Simulation summary

Task: estimate the vdW-DF3-opt2 result for B3Cr5 (space group I4/mcm).
Answer: spin magnetic moment of Cr 0.00 μ_B

Task: estimate the BEEF-vdW result for Ge3O11Pb5 (space group P3).
Answer: bulk modulus B 31 GPa
Experimentally, it has a bulk modulus of 39.51 GPa (trigonal, single crystal, 298 K, Hill average of single-crystal constants, adiabatic, ultrasonic pulse).

Task: estimate the optB88-vdW result for MnPd2Sn (space group Fm-3m).
Answer: formation energy -0.36 eV/atom

Task: estimate the vdW-DF-cx result for filled skutterudite Fe4LaSb12.
Answer: V/N 22.0 Å3/atom

Q: What does HSE06 give for tetragonal Br5CsPb2?
A: The lattice constant a is 8.553 Å and the cell length c is 15.981 Å.
In experiments on it, a = 8.48, c = 15.25 Å (body-centered tetragonal, 300 K).

Task: estimate the optB88-vdW result for GdIn3 (space group Pm-3m).
Answer: spin magnetic moment of Gd 7.00 μ_B

Q: What does RPBE give for β-F2Pb?
A: The bulk modulus B is 57 GPa.
Experiment gives it a bulk modulus of 61.07 GPa (fluorite, single crystal, from stiffness constants).

Task: estimate the r2SCAN with independent particles and HSE06's gap, at 589 nm result for perovskite F3KZn (space group Pm-3m) (r²SCAN-relaxed geometry).
Answer: refraction index 1.49 and Δn 0.000
Experimentally, F3KZn (Pm-3m) has a refractive index of 1.53 (at 589 nm).

Task: estimate the HSEsol result for Fe3Al2Si3O12 (space group Ia-3d).
Answer: spin magnetic moment of Fe 3.56 μ_B

Task: estimate the B3LYP result for galena (PbS) (space group Fm-3m).
Answer: V/N 28.0 Å3/atom
As measured, it has a volume of 26.15 Å³/atom (diffraction).

Task: estimate the r2SCANh result for AgVO2(IO3)2 (space group Pccn).
Answer: theoretical direct band gap 2.46 eV

Q: What does HSE06 give for C40 NbSi2 (space group P6222)?
A: The V/N is 14.4 Å3/atom.
As measured, it has a volume of 14.60 Å³/atom (diffraction).

Q: What does vdW-DF-cx give for CrF3 (space group R-3c)?
A: The formation energy is -2.67 eV/atom.
In the lab, it shows a formation enthalpy of -266 kcal/mol (298 K).

Task: estimate the HSE06 result for xenotime-type O4PSc (remark: without LO-TO splitting).
Answer: highest phonon wavenumber at q = 0 (without LO–TO splitting) 1098 cm^-1

Task: estimate the r2SCAN0 result for P12PrRu4 (space group Im-3).
Answer: formation energy -0.89 eV/atom

Q: What does vdW-DF3-opt2 give for tetragonal BiOCl (space group P4/nmm)?
A: The V/N is 18.7 Å3/atom.
In the lab, it shows a volume of 18.59 Å³/atom (diffraction).

Task: estimate the PBE+D3 result for ferroelectric P2S6Sn2.
Answer: formation energy -0.41 eV/atom

Task: estimate the PBE result for Cu4O3 (space group I41/amd).
Answer: spin magnetic moment of Cu 0.42 μ_B
In the lab, Cu4O3 (I41/amd) shows an ordered moment of 0.46 μB (for Cu, on Cu²⁺, the only magnetic site, by neutron diffraction, on a natural single crystal).

Q: What does rev-vdW-DF2 give for rock salt CeN?
A: The lattice constant a is 5.034 Å.
In experiments on it, a = 5.021 Å (B1).

Task: estimate the revPBE+D3 result for wulfenite (MoO4Pb) (space group I41/a) (remark: D3 may have made this false; without LO-TO splitting).
Answer: highest phonon wavenumber at q = 0 (without LO–TO splitting) 863 cm^-1
In the lab, it shows a highest zone-centre phonon of 876 cm⁻¹ (tetragonal wulfenite, powder, Raman spectroscopy).

Q: What does r2SCAN+rVV10 give for A15 GaV3?
A: The longitudinal wave velocity vl is 5.89 km s⁻¹, the shear-wave speed is 3.18 km s⁻¹ and the Debye temperature is 441 K.
In experiments on it, the Debye temperature is 310 K (calorimetric, 0 K value, argon-quenched from 1250 °C).

Q: What does vdW-DF3-opt2 give for C15 TaCo2 (space group Fd-3m)?
A: The total magnetic moment per atom is 0.20 μB/atom.

Q: What does MS2 give for Bi7F11O5 (space group C2)?
A: The theoretical direct band gap is 4.11 eV.
Experimentally, it has a band gap of 4.05 eV (UV-vis diffuse reflectance).

Q: What does LDA give for cubic perovskite TlMnCl3 (space group Pm-3m)?
A: The lattice constant a is 4.816 Å.
In experiments on it, a = 5.004 Å (G0, cubic perovskite, 300 K).